Calculated properties

According to r2SCAN, C15 ScIr2 in Fd-3m has a magnetization M of 0.00 μ_B/atom.
When NaF (Fm-3m) is measured, the volume is 12.44 Å³/atom (303 K, diffraction). According to r2SCAN, NaF in P63/mmc has a mean atomic volume of 12.2 A^3/atom.
At the r2SCAN level, AcPd2Ge2 in I4/mmm shows a mean atomic volume of 20.5 A^3/atom.
At the r2SCAN level, rhombohedral Ba2Pd3Tl in R-3m shows a mean atomic volume of 23.9 A^3/atom.
At the r2SCAN level, ScHfV2Si2 in P4mm shows a crystallographic density D_x of 6.55 g/cc, an energy relative to competing phases of 26 meV/atom, an atomization energy per atom of 5.55 eV per atom and a density of states at the Fermi energy of 0.70 per eV per atom.
At the DD-r2SCANH with spin-orbit coupling level, hexagonal KCuSe in P63/mmc shows a calculated band gap E_g of 1.57 eV.
According to r2SCAN, Y2Sc2Ru3H2 in I4/mmm has a mean atomic volume of 16.2 A^3/atom.
At the r2SCAN level, tetragonal CeIr2Si2 in I4/mmm shows a magnetization M of 0.00 μ_B/atom.
At the DFT code (LDA) level, Ti on As on 1-plane Si on Ge(110) shows an electron barrier height of 0.906 eV and a W_sep of 2.25 J m⁻².
According to r2SCAN+U, KBaNiF7 in Cc (no spin) has a calculated band gap E_g of 1.11 eV.
According to r2SCAN+rVV10, YH in P42/mmc has a magnetization M of 0.00 μ_B/atom.
At the r2SCAN level, Si: silicon with 5 H added, structure 2e5363 shows an E − E_initial of -0.41 eV.
According to r2SCAN, cubic BeZnAl6As8 in F-43m has a magnetization M of 0.00 μ_B/atom.
According to PBE, the (331) surface of TlS in Fm-3m has an E_surf of 0.14 J m⁻².
According to our DFT code (r2SCAN), WSe2, doped with 10^19.9 cm⁻³ Ta, grown at 1000 °C with anion share 0.6 (remark: in holes, at the solubility limit) has a log₁₀(doping limit/cm⁻³) of 20.96.
According to a fit to the RPA's screening (on r2SCAN's bands), MgICl in P-3m1 has an inverse range of the dielectric screening of 1.22 Å⁻¹.
At the r2SCAN level, monoclinic Co2NiGa3 in P21/m shows an E(lowest non-FM order) − E(FM) of 24 meV per magnetic atom.
At the DFT code (PBE) level, Rh on Ru(0001) at 100 Pa and 200 °C (remark: counted from water less hydrogen) shows a ΔE(O*) of 0.69 eV.
In the lab, SrCu2Ga (R-3m) shows a volume of 20.96 Å³/atom (diffraction). At the PBE level, rhombohedral SrCu2Ga in R-3m shows a mean atomic volume of 21.3 A^3/atom.
At the r2SCAN+rVV10 level, tetragonal LiGaSnO4 in P4122 shows a magnetization M of 0.00 μ_B/atom.
According to r2SCAN, tetragonal TiPtAl3 in I4/mmm has a mean atomic volume of 16.8 A^3/atom.
According to r2SCAN, the H interstitial (H(i)) in hexagonal VWSi4 in P6422 has a binding energy E_b of one inserted H atom of -1.25 eV, a relaxation volume Ω_rel of an interstitial hydrogen atom of 2.5 Å^3 and a M_tot(host cell + one H atom) − M_tot(host cell) of 0.00 μB.
According to VASP (mBJ), a layer of sphalerite-structure SiC 20 micrometres thick containing 7 × 10¹⁵ dopants per cubic centimetre (remark: an upper limit) has a log₁₀ of the tunnelling current density J_t at the breakdown voltage of -20 A/cm².
Measurements on TiRu (Pm-3m) find a volume of 14.42 Å³/atom (diffraction). According to r2SCAN, B2 TiRu in Pm-3m has a mean atomic volume of 14.4 A^3/atom.
At the r2SCAN+rVV10 level, the (11-20) face of wurtzite CuH shows an ionisation energy of 4.55 eV.
At the r2SCAN level, PbThF6 in P-6m2 shows a crystallographic density D_x of 8.09 g/cc, an energy relative to competing phases of 41 meV/atom and an atomization energy per atom of 5.44 eV per atom.
At the r2SCAN+rVV10 level, the (101) face of tetragonal KN3 in I4/mcm shows an E_surf of 0.40 J m⁻².
At the VASP (PBEsol) level, GaAs with 40% GaP, doped with 10^18.7 cm⁻³ Be, grown at 850 °C with anion share 0.7 shows a log10 of the free hole concentration p in cm⁻³ of 18.70 and a supersaturation Δμ of -0.776 eV.
According to r2SCAN, the (001) face of orthorhombic BaLaPt2 in Pmmn has an E_surf of 0.30 J m⁻².
At the r2SCAN level, monoclinic HgMoO4 in C2/c shows a magnetization M of 0.00 μ_B/atom.
At the VASP (PBEsol with hybrid band edges) level, WS2 with 27% WSe2, doped with 10^20.7 cm⁻³ Nb, grown at 1100 °C with anion share 0.7 shows a log10 of the free hole concentration p in cm⁻³ of 20.70, a common logarithm of the solubility per cubic centimeter of 20.56 and a supersaturation Δμ of 0.0928 eV.
According to r2SCAN+rVV10, triclinic YAsO3 in P-1 has a crystallographic density D_x of 4.76 g/cc and an atomization energy per atom of 5.86 eV per atom.